BaAg2SiSe4 [I-42m] / mBEEF / formation enthalpy: -0.88 eV per atom
ScRhGe [P-62m], under uniaxial strain of -1.6% in the [11-20] direction / HISS / near-Fermi-level density of states (DOS, window half-width ≈ 0.2 eV): 0.219 states/eV per atom / E_strained − E_unstrained: 3.118 meV per atom / uniaxial tensile stress (negative in compression): -3.983 GPa
Ni6CuAgGa4 [I4/mmm] / r2SCAN / formation enthalpy: -0.21 eV per atom
Ag5Si [Amm2], +3% uniaxial strain along [100], other dimensions held / r2SCAN / near-Fermi-level density of states (DOS, window half-width ≈ 0.2 eV): 0.291 states/eV per atom / E_strained − E_unstrained: 5.894 meV per atom / uniaxial tensile stress (negative in compression): 3.694 GPa
Si₃C₂ [I-4m2] / PBEsol / formation enthalpy: 0.59 eV per atom
C₆H₃F₃ [C2/c], under an applied pressure of 1 GPa / r²SCAN+D3(BJ) / volume per atom: 9.9 Å³/atom; vs experiment: C6H3F3 (C2/c) at ambient pressure: volume = 11.65 Å³/atom (233 K, diffraction)
NiN₄H₆O₄ [C2/m], under an applied pressure of 4 GPa / revPBE0 / calculated Eg: 4.17 eV
BaSrTl₄S₄ [P2/m] / r²SCAN+rVV10 / harmonic average of the effective mass of holes over crystal directions: 0.368 m₀
PtCu₃ [Pm-3m] / EAM (force field) (remark: without LO-TO splitting) / highest Γ-point phonon frequency: 272 cm-1
MoCo₃Si₅ [I-4m2] / PET-OMat-S (machine-learned potential) / volume per atom: 13.4 Å³/atom
CaSbTe₃ [R-3] / HSE06+D3(BJ) / calculated smallest direct gap: 1.668 eV
FeIr₃ [I4/mmm] / HSE03 / volume per atom: 13.8 Å³/atom